Simulation summary

* C [Fd-3m, No. 227], under uniaxial strain of -0.8% in the [001] direction: PET-OMAD-S (machine-learned potential) lowest q = 0 optical phonon frequency ν_opt (minus sign if imaginary) 1281 cm^-1, lattice thermal conductivity at 300 K, averaged over x, y and z 2083 W/m-K, 300 K lattice thermal conductivity (LTC) transverse to the c axis 2079 W/m-K, c-axis κ_lat at 300 K 2092 W/m-K, isotopically pure lattice thermal conductivity κ_pure at 300 K, averaged over x, y and z 2781 W/m-K [measured: unstrained C (Fd-3m): thermal conductivity 2200 W/(m K) (300 K); unstrained C (diamond, Fd-3m): thermal conductivity 2000 W/(m K) (293 K)]
* Hg2ZnTe3 [I-4m2]: DFT-PBEsol cell volume per atom 32.3 Å^3/atom